Calculations on Co2V2O7 (cobalt pyrovanadate) (space group C2/c) (temperature: 300) with Boltzmann equation in PET-OMat, on a structure that the potential relaxed and DFT didn't yield an average lattice thermal conductivity at 300 K from the Boltzmann transport equation with a machine-learned potential of 2.74 W m-1 K-1, a κph at 300 K along the most thermally conductive direction, from the BTE using a machine learning potential (MLP) of 3.18 W m-1 K-1, a lowest directional lattice thermal conductivity at 300 K from the Boltzmann transport equation with a machine-learning interatomic potential of 2.39 W m-1 K-1, a κph anisotropy ratio (max/min, 300 K, MLFF + BTE) of 1.33, a κL,avg (300 K, isotopically pure, BTE, MLIP) of 2.75 W m-1 K-1 and an avg. phonon linewidth/frequency (300 K, BTE, ML potential) of 3.37 %.

Calculations on rhombohedral perovskite LAO (temperature: 300) with HSE06 hybrid DFT yield a largest principal value of the lattice thermal conductivity tensor at 300 K (HSE06, phonon BTE) of 10.72 W m-1 K-1, a mean lattice contribution to the thermal conductivity at 300 K with all elements monoisotopic (Boltzmann equation, HSE06) of 8.96 W m-1 K-1, a 4ph share of the total scattering rate of heat-carrying phonons at 300 K (HSE06 phonon BTE) of 10.0 %, a phonon mean free path at which the normalized cumulative κL reaches 0.5 (BTE with HSE06, T = 300 K) of 3.8 nm, a 300 K lattice thermal conductivity (LTC) along a from the Peierls–Boltzmann equation using HSE06 of 8.07 W m-1 K-1 and a κph,b (300 K, HSE06 BTE) of 8.07 W m-1 K-1. Experimentally, it has a thermal conductivity of 9 W/(m K) (295 K).

With HSE06 hybrid DFT, we obtain for ordered Y2Se0.5S2.5 (space group C2/m) a computed direct gap Eg^dir of 1.37 eV.

With r2SCAN meta-GGA, we obtain for NbFe3Ni12 (space group Im-3m) a magnetization M of 0.97 Bohr magnetons per atom.